{"formula": "orthorhombic AuAg2Ga2", "sg": "Aea2", "xc": "DFT (PBEsol)", "volume per atom [Å^3/atom]": 17.7}
{"formula": "monoclinic Ba2LaAg5Te6", "sg": "C2/m", "xc": "DFT (PBE)", "remark": "doubtful: it includes the strain energy of another functional's geometry", "formation energy per atom [eV/atom]": -0.83}
{"formula": "Sr2RhO4", "sg": "I4/mmm", "case": "at 10 GPa", "xc": "DFT (PBEsol)", "remark": "doubtful", "magnetization M [μ_B/atom]": 0.10}
{"formula": "tetragonal hafnium oxide", "xc": "B3LYP", "theoretical lowest direct bandgap [eV]": 6.742, "experiment": "HfO2 (monoclinic, P21/c): smallest direct gap = 5.61 eV (powder, 300 K, diffuse reflectance)"}
{"formula": "orthorhombic Y3Ag2HgMg3", "sg": "Amm2", "xc": "r2SCAN+rVV10", "remark": "doubtful: it includes the strain energy of another functional's geometry", "formation energy per atom [eV/atom]": -0.18}
{"formula": "trigonal ordered NbS1.5Se0.5", "sg": "P3m1", "xc": "DFT (PBE)", "DOS within ~0.2 eV of E_F [states/eV per atom]": 0.878}
{"formula": "hexagonal YAlN2", "sg": "P-6m2", "xc": "SevenNet-l3i5+D3(BJ) (machine-learned potential)", "lowest zone-centre optic mode frequency (negative when imaginary) [1/cm]": -382.9}
{"formula": "rhombohedral BiSbTe3", "sg": "R3m", "xc": "PBE+D3", "remark": "without LO-TO splitting", "maximum zone-center phonon frequency (no LO-TO splitting) [1/cm]": 155, "experiment": "BiSbTe3 (alloy, R-3m): highest zone-centre phonon = 155.5 cm⁻¹ (Raman)"}
{"formula": "rock-salt germanium carbide", "xc": "PBE+D3(BJ)", "DOS within ~0.2 eV of E_F [states/eV per atom]": 0.415, "Fermi-surface average of v_F [10⁵ m/s]": 6.842, "total energy with respect to the P63/mmc structure [meV per atom]": 284.2}
{"formula": "hexagonal Zr2V", "sg": "P-6m2", "xc": "SevenNet-0 (machine-learned potential)", "lowest zone-centre optic mode frequency (negative when imaginary) [1/cm]": -81.61}
{"formula": "trigonal Al3As2Sb", "sg": "P3m1", "case": "(10-10) plane strained biaxially by +1.5%", "xc": "DFT (LDA)", "conduction-band effective mass [m0]": 0.10}
{"formula": "Ba2MgB6O12", "sg": "R-3", "case": "at 4.5 GPa", "xc": "GLLB-SC", "hole eff. mass (directional harmonic avg.) [m0]": 2.923}